According to PBEsol+D3(BJ), alpha-SnCN2H5I3 in Amm2 has a theoretical Eg (direct) of 0.732 eV.
According to RPBE, Zn2SeTe in P-4m2 (-0.5% biaxial strain in the (100) plane) has a theoretical Eg (direct) of 0.915 eV. Experiment gives unstrained ZnSe0.5Te0.5 (alloy, F-43m) a band gap of 2.12 eV.
At the DFT-PBE level, titanium orthosilicate in P-421m shows a theoretical Eg (direct) of 1.580 eV.
According to GW (G₀W₀@PBE), 2H-tungsten diselenide (-3% uniaxial strain along [0001]) has a theoretical Eg (direct) of 1.888 eV. In experiments on unstrained WSe2 (P63/mmc), the smallest direct gap is 1.62 eV (300 K, piezoreflectance).